ordered Mg0.5Cd0.5Se0.25Te0.75 in Cm, monoclinic, uniaxial strain ∥ [001]: -0.8% by HSE06@PBE → calculated minimum direct band gap 1.986 eV
O6 Sc1 Sr2 Ta1 in Pmm2, orthorhombic by GGA-PBEsol → calculated minimum direct band gap 1.460 eV
Ag2 F5 Na3 in Immm, orthorhombic, uniaxial strain ∥ [001]: +1% by LDA → calculated minimum direct band gap 1.164 eV
WMoSTe3 in Pmc21, +3% biaxial strain in the (001) plane by HSE06@PBE (remark: doubtful: the step to a band edge, which was taken from another method's bands, may not hold here) → calculated minimum direct band gap 1.193 eV
Mo2 S4 Se1 Te1 W1, nanosheet, in-plane εxx = εyy = +1.5% by GFN1-xTB (tight binding) → calculated minimum direct band gap 1.467 eV
NaLiIr2O4 in P2/m, +2.4% biaxial strain in the (010) plane by WC → calculated minimum direct band gap 1.218 eV
zinc-blende indium(III) phosphide by GW (G0W0 from PBE) → calculated minimum direct band gap 1.210 eV; vs expt.: band gap = 1.34 eV (zincblende, 300 K)
gamma-tin(IV) nitride by GGA-PBE → calculated minimum direct band gap 0.519 eV; vs expt.: band gap = 1.6 eV (powder, soft X-ray absorption and emission spectroscopy)
ordered In0.2Al0.8Sb in R3m, rhombohedral, at 3 GPa by GGA-PBEsol → calculated minimum direct band gap 0.914 eV
ordered Sn0.25Ge0.375Si0.375 in P3m1, trigonal by HSEsol → calculated minimum direct band gap 0.158 eV
scandium niobate in P-4m2, tetragonal by GW (G0W0 from PBE) → calculated minimum direct band gap 3.190 eV; vs expt.: ScNbO4 (monoclinic wolframite-type, P2/c): band gap = 4.8 eV (powder, UV-vis diffuse reflectance)
S1 Se1 Sn1 in C2/m, monoclinic, uniaxial strain ∥ [010]: +1% by PBEsol0 → calculated minimum direct band gap 2.152 eV
ordered Hf0.5Ti0.5O2 in I-4m2, tetragonal by GGA-PBEsol → calculated minimum direct band gap 2.509 eV
Nb1 O6 Pb2 Sb1 in Amm2, orthorhombic by LDA → calculated minimum direct band gap 0.843 eV
F8 Sn1 Ti1, nanosheet, in-plane εxx = εyy = -1% by GGA-PBEsol → calculated minimum direct band gap 3.840 eV
Sb2 Se1 Te2 in R3m, rhombohedral, under biaxial strain of +1.6% in the (0001) plane by GW (G0W0 from PBEsol) (remark: doubtful: the gap is so narrow that the bands may be crossed or inverted) → calculated minimum direct band gap 0.112 eV; vs expt.: unstrained Sb2 Se1 Te2 (R-3m): band gap = 0.34 eV (296 K, optical transmission)